DFT results

Crystal & Symmetry & Case & Theory & Remark & Result & experiment \\
\hline
SrZn2SnGe & I4mm & on the lattice of SrZn2GaGe & LAK & - & calculated E_g 0.00 eV & - \\
BaSbO3 & R-3 & - & DFT-LDA & - & formation energy per atom -2.44 eV per atom & - \\
α-SnS & Pnma & at 1.5 GPa & PET-OMAD-S (machine-learned potential) & doubtful: it relaxed to a cell whose proportions differ from the given one's by over 8% & mean atomic volume 22.4 Å3/atom & SnS (Pnma) at ambient pressure: volume = 24.19 Å³/atom (diffraction) \\
1T-PdSe2 & P-3m1 & - & GGA-PBEsol & - & DOS near E_F (about ±0.2 eV) 0.406 states/eV per atom; mean Fermi velocity ⟨v_F⟩ 5.716 10⁵ m/s & - \\
N2S3O & Cc & at 4 GPa & r2SCAN+D3(BJ) & - & calculated E_g 2.13 eV & - \\
SiO2 & C2 & -1.6% biaxial strain in the (010) plane & Tersoff (force field) & - & lowest optical phonon frequency at Γ (imaginary shown as negative) 55.64 cm-1 & - \\
K2Te & P4/nmm & - & HSE & - & mean atomic volume 42.3 Å3/atom & K2Te (Fm-3m): volume = 45.15 Å³/atom (diffraction) \\
Ba4PbTeSe4 & I4/m & - & r2SCAN+rVV10 & - & average electron effective mass 0.45 m₀ & - \\
TaRhNi & P63/mmc & - & GGA-PBEsol & - & lowest optical phonon frequency at Γ (imaginary shown as negative) 97.10 cm-1; phonon-limited in-plane resistivity ρ_ab at 300 K 22.60 μΩ-cm; phonon resistivity ρ_ph parallel to c at T = 300 K 28.12 μΩ-cm; electron-phonon coupling constant λ 0.126; average distance an electron travels between collisions at 300 K 14.07 nm & - \\
Zr3Ir2NiZnAl2 & Amm2 & on the lattice of Ti3Ir2NiZnAl2 & r²SCAN & - & average distance an electron travels between collisions at 300 K 5.660 nm & - \\
Sr3SiO & Imma & - & mTASK & - & harmonic mean of the directional hole effective masses 0.240 m₀ & - \\
Y3LuAl4 & Im-3m & - & GGA-PBEsol & - & formation energy per atom -0.42 eV per atom & - \\
Al6RuNiRh4 & I4/mmm & - & GGA-PBEsol & - & C33 314.4 GPa; C44 122.5 GPa; isotropic Poisson ratio (VRH) 0.281; polycrystalline P-wave velocity 6.654 km/s; aggregate shear-wave velocity V_S 3.670 km/s; elastic-constant Debye temperature T_D 519.1 K & - \\
Ga3Ir3TiHf2Mg3 & Imm2 & - & HSE & - & average distance between Hf and its 8 nearest neighbours 2.773 Å & - \\
SnCa6Se2S6 & Fm-3m & - & mBEEF & - & average electron effective mass 0.43 m₀ & - \\
Sc2InYTe2 & P4mm & -0.8% biaxial strain in the (001) plane & GGA-PBEsol & - & DOS near E_F (about ±0.2 eV) 1.038 states/eV per atom; ΔE vs. the undeformed cell 1.015 meV/atom; average in-plane stress (tensile positive) -0.617 GPa & - \\
Sc3Pd2Au & P4/mmm & - & GGA-PBEsol & - & mean atomic volume 17.9 Å3/atom & - \\
NaO2Cl & C2/c & - & AFQMC & - & E_coh 2.688 eV per atom & - \\
BiNi2 & Fd-3m & - & TPSS & - & calculated E_g 0.00 eV & - \\
PdK2F6 & P-3m1 & - & HSE & - & formation energy per atom -2.20 eV per atom & formation enthalpy = -2040 kJ/mol (at 298 K, by solution calorimetry) \\
wurtzite ZnTe & P63mc & +5.4% shear strain between [1-100] and [11-20] & vdW-DF3-opt1 & - & ΔE vs. the undeformed cell 5.832 meV/atom; σ_shear 1.221 GPa & - \\
AlGa2Ir3 & P4/mmm & -0.75% biaxial strain in the (001) plane & DFT-LDA & - & mean atomic volume 13.4 Å3/atom & - \\
Cu3Ir & Pm-3m & - & HSE & - & mean atomic volume 12.4 Å3/atom & - \\
In2Ga3P3TeSe2 & Pmm2 & - & MS0 & - & formation energy per atom -0.41 eV per atom & - \\